DFT results

* MgCd3S2Se2 (Pm): DFT-PBEsol bulk modulus K 55 GPa
* Ge2RuV5 (P-4m2): DFT-PBEsol intrinsic resistivity at 300 K 59 uOhm cm
* PtRh2Ru (I-4m2), +1% [001] uniaxial strain: DFT (r2SCAN) average volume per atom 14 Å³ per atom
* Ga5P2As3 (C2): DFT-PBEsol electron band mass 0.06 m₀
* MgSSeTe2Zn3 (Pm): HLE17 directional harmonic mean hole mass ⟨1/mh*⟩⁻¹ 0.427 m₀
* GeSi3 (P2/m): PET-OMAD-S (machine-learned potential) (remark: without LO-TO splitting) highest phonon wavenumber at q = 0 (without LO–TO splitting) 491 cm-1 [experiment: Si0.75Ge0.25 (diamond-type random alloy, Fd-3m): highest zone-centre phonon = 502 cm⁻¹ (film, 300 K, Raman scattering)]
* Ba2O5W (Pnma): DFT-PBEsol (remark: without LO-TO splitting) highest phonon wavenumber at q = 0 (without LO–TO splitting) 829 cm-1
* CdGeNa2Se4 (I-42m): PET-OMat-S (machine-learned potential) formation energy -0.7 eV per atom